Simulation summary

tetragonal NiRuSi₂Zr(100) slab (I4̄m2), film thickness 3.8 Å by r2SCAN+rVV10 -> work function Φ 4.47 eV
rhombohedral Ag₃AuInY (R3m) by PET-OMat-S (machine-learned potential) (remark: doubtful: the cell and its end members may not have kept one structure) -> ΔH_mix relative to YAg₄In (F4̄3m) and YAu₄In (F4̄3m) -21.99 meV/atom
La3Mg (Pm-3m), (111) surface, 8.7 Å film by PBEsol -> density of electronic states g(E) within roughly 0.2 eV on either side of the Fermi level 1.321 states/eV per atom
Ge3C (P-6m2) by LDA -> density of electronic states g(E) within roughly 0.2 eV on either side of the Fermi level 0.244 states/eV per atom
SnBiSbSe4 (R3m) by rVV10 -> enthalpy of formation -0.36 eV per atom
Ga8Te3SeS4, sheet by PBE (remark: doubtful: the cell and its end members may not have kept one structure) -> mixing enthalpy ΔH_mix with respect to Ga₂SeS and Ga₂TeS in the same 2D structure 0.331 meV/atom
orthorhombic Au₂O₄S (Fddd), nanosheet, thickness 1 layer by r2SCAN+rVV10 -> VBM depth below vacuum 5.99 eV
tetragonal AlCo₂Fe (P4/mmm), Ge substitutional on Al, 12.5% Ge doping by PBE -> density of electronic states g(E) within roughly 0.4 eV on either side of the Fermi level 0.462 states/eV per atom, spin polarisation of the electronic states near the Fermi level -12.64 %, total spin moment per cell 41.27 Bohr magnetons, largest single-site spin moment (m_max) 2.832 Bohr magnetons
NdS (Fm-3m), neutral S vacancy, 32-atom cell by PBEsol -> density of electronic states g(E) within roughly 0.4 eV on either side of the Fermi level 3.117 states/eV per atom, spin polarisation of the electronic states near the Fermi level 88.19 %, total spin moment per cell 59.75 Bohr magnetons, largest single-site spin moment (m_max) 3.392 Bohr magnetons
orthorhombic Fe₂MnNi₆Pt₃ (Pmm2), Li substitutional on Ni (site 1 of 6), 16.7% Li doping by vdW-DF-cx -> density of electronic states g(E) within roughly 0.4 eV on either side of the Fermi level 0.808 states/eV per atom, spin polarisation of the electronic states near the Fermi level -26.23 %, total spin moment per cell 13.3 Bohr magnetons, largest single-site spin moment (m_max) 3.463 Bohr magnetons
orthorhombic HfO₄Sn(100) slab (Cmmm), film thickness 10.2 Å by PBEsol -> VBM depth below vacuum 7.29 eV
HfZrN2 (Pmma) by revPBE -> density of electronic states g(E) within roughly 0.4 eV on either side of the Fermi level 0.257 states/eV per atom
hexagonal NTa(101̄0) slab (P6̄2m), film thickness 7.5 Å by PBE -> work function Φ 4.29 eV [expt.: NTa (phase not stated): work function 4.3 eV (film, approximate, gate metal)]
CuPt-ordered AlInP₂(112̄0) slab, film thickness 8.1 Å by r2SCAN -> electron affinity 3.99 eV
ScTaH2 (Pmmm), under -0.75% of biaxial strain in the (001) plane ({001} on the underlying tetragonal axes) by optB88-vdW -> density of electronic states g(E) within roughly 0.4 eV on either side of the Fermi level 0.397 states/eV per atom
tetragonal Au₂Ti(001) slab (I4/mmm), film thickness 16.9 Å by PBEsol -> work function Φ 5.22 eV
orthorhombic Cu₂GeO₄ (Fddd), Sb substitutional on Cu, site fraction 1/8 by PBEsol -> largest single-site spin moment (m_max) 0.531 Bohr magnetons
CrSiTe₃, Fe substitutional on Cr in a sheet, site fraction 1/6 by PBEsol -> VBM depth below vacuum 4.91 eV
TiSn2S4Se2 (C2/m), sheet, 1 layer by PBE+D3(BJ) -> density of electronic states g(E) within roughly 0.2 eV on either side of the Fermi level 0.163 states/eV per atom
B1 CaSe(110) slab, film thickness 10.5 Å by HSE06 -> electron affinity 2.24 eV [expt.: CaSe (Fm-3m): electron affinity 2.32 eV (temperature dependence of conductivity and thermionic emission)]
Mg2CdZnSO3 (Pm) by LDA -> reciprocal of the direction-averaged inverse hole effective mass 0.516 m_e, ΔH_mix relative to Mg₂CdZnO₄ (Pm) and Mg₂CdZnS₄ (Pm) 25.76 meV/atom
monoclinic AlO₄Ta(100) slab (C2/m), film thickness 11.6 Å by LDA -> VBM depth below vacuum 8.02 eV
B2 AlRh, neutral missing Al atom, Rh-rich environment, 32 atoms per supercell by PET-OMat-S (machine-learned potential) -> energy of formation 0.05 eV
defect chalcopyrite Al₂Se₄Zn by r2SCAN -> orientationally averaged electronic relative permittivity εr,∞ 5.639, orientationally averaged refractive index in the long-wavelength limit 2.375, refractive index difference ne − no 0.004